Simulation summary

Compound & Symmetry & Case & Method & Volume per atom [Å3/atom] & experiment \\
\hline
HfSi₄C₃Ge₂ & Cm, no. 8 & - & HSE12 & 14.6 & - \\
Pt₃Zn & I4/mmm, no. 139 & - & optB88-vdW & 15.3 & Pt3Zn (Pm-3m): volume = 14.75 Å³/atom (diffraction) \\
Al₄N₂PAs & I4̄, no. 82 & - & CHGNet 0.3.0 (machine-learned potential) & 15.7 & - \\
MgCN₂ & P6₃/mmc, no. 194 & at 1.5 GPa & LDA & 10.3 & - \\